DFT results

crystal, symmetry, case, observed, functional, remark, result
In2Ga3N5, R3m, -, "In2Ga3N5 (alloy, P63mc): band gap = 2.05 eV (film, optical transmission)", DFT-r2SCAN, -, theoretical band gap 0.51 eV
Al3Cu, "C2/m, No. 12", +1.2% uniaxial strain along [100], -, EAM (force field), -, volume 14.1 Å³/atom
ZnCdSSe, "Pmm2, No. 25", +1.6% biaxial strain in the (001) plane, -, DFT (LDA), -, mean electron effective mass 0.07 m_e
NiFeB2, "Amm2, No. 38", "+1% biaxial strain in the (001) plane, other dimensions held", -, DFT-PBEsol, -, theoretical band gap 0.00 eV
PtZrS4, -, "two-dimensional (2D) nanosheet, +1% uniaxial strain in its plane, at right angles to a shortest lattice vector", -, DFT-PBEsol, -, lattice constant a 3.582 Å; lattice constant b 5.874 Å; mean distance to the nearest neighbour 2.434 Å; height between the outermost atoms 2.981 Å; shortest distance from Zr to its first shell of neighbours 2.547 Å; longest distance from Zr to its first shell of neighbours 2.561 Å
Fe6PtNi, P4/mmm, -, -, DFT-PBEsol, -, lattice constant a 3.915 Å; density 10.35 g/cm³; mean distance to the nearest neighbour 2.468 Å
In4TeSe2S, "P3m1, No. 156", -, -, PET-OMat-S+D3(BJ) (machine-learned potential), -, shear modulus (Hill average) 14.85 GPa; Young's modulus (Hill average) 37.94 GPa; elastic constant C11 62.97 GPa; elastic constant C12 23.66 GPa; elastic constant C13 14.68 GPa; elastic constant C33 36.50 GPa
PtTlRbI6, "F-43m, No. 216", -, -, DFT-PBE, doubtful: it includes the strain energy of another functional's geometry, formation energy -0.69 eV/atom
GeCr2SiTe6, "R3, No. 146", +2.25% shear strain between [1-100] and [11-20], -, DFT (LDA), -, net magnetic moment 0.60 μB/atom
SnVSe3S, -, two-dimensional (2D) nanosheet, -, DFT-PBEsol, -, lattice constant a 3.448 Å; lattice constant b 6.521 Å; mean distance to the nearest neighbour 2.448 Å; height between the outermost atoms 3.088 Å; shortest distance from S to its first shell of neighbours 2.272 Å; longest distance from S to its first shell of neighbours 2.272 Å
Ir2GaAs, P-6m2, -, -, DFT-r2SCAN, doubtful: it includes the strain energy of another functional's geometry, formation energy -0.26 eV/atom
titanium orthosilicate (TiSiO4), "P4122, No. 91", -, -, PBE+U, -, energy relative to the F-43m order 19.39 meV/atom
boron nitride (BN), "Fmm2, No. 42", -2.4% biaxial strain in the (010) plane, unstrained BN (F-43m): volume = 5.91 Å³/atom (diffraction), DFT (LDA), -, volume 8.1 Å³/atom
LuRu3B2, P6/mmm, "+3% biaxial strain in the (0001) plane, other dimensions held", -, DFT-r2SCAN, -, "density of states within about 0.2 eV of the Fermi level 0.662 states/eV per atom; energy relative to the unstrained cell 37.48 meV/atom; mean in-plane stress, positive in tension 14.80 GPa"
SnCuBaO4, "I4mm, No. 107", at 8 GPa, -, CHGNet 0.3.0 (machine-learned potential), -, volume 13.4 Å³/atom
MgZnPb2Sb4, I-4, -, -, MACE-MPA-0 (machine-learned potential), -, volume 34.9 Å³/atom